Computed values

Formula	Symmetry	Functional	Magnetic moment per atom [μB per atom]	experiment
B6Eu	Pm-3m	HSE06 hybrid DFT	1.0	saturation moment per atom = 1 μB (cubic hexaboride)